Q: What does r2SCAN give for a (112̄0)-oriented surface of rhombohedral Zr₂NiAl₃ (space group R3̄m)?
A: The surface energy per unit area is 1.97 J/m^2.

Task: estimate the r²SCAN+rVV10 result for CsSmCdSe3 (space group Cmcm).
Answer: V/N 31.8 Å³/atom
Experiment gives CsSmCdSe3 (Cmcm) a volume of 31.66 Å³/atom (153 K, diffraction).

Task: estimate the r2SCAN result for trigonal CaCd₂P₂ (space group P3̄m1).
Answer: shear modulus 38 GPa and elastic modulus (E) 95 GPa

Q: What does HSE06 give for CdAl4As4S (space group R3m)?
A: The calculated lowest direct bandgap is 2.38 eV and the calculated band gap with SOC is 2.16 eV.

Q: What does r2SCAN give for monoclinic NiAuBi₃ (space group P2₁/m)?
A: The crystal density is 11.71 g/cc, the E_compound − E_competing phases is 21 meV per atom, the cohesive energy of the solid is 2.97 eV atom⁻¹ and the density of states at the Fermi level is 0.43 per eV per atom.

Q: What does r²SCAN+rVV10 give for a neutral vacant tellurium site in orthorhombic K₂TeSe₂ (space group Cmc2₁)?
A: The vacancy-induced change in total magnetic moment is 0.00 μ_B.

Task: estimate the HSE06 result for monoclinic Cu₂HgSnTe₂Se₂ (space group C2).
Answer: calculated bandgap energy 0.36 eV

Q: What does r2SCAN give for Pb3Bi2S6 (space group C2/m)?
A: The ε∞ (r2SCAN) is 12.66.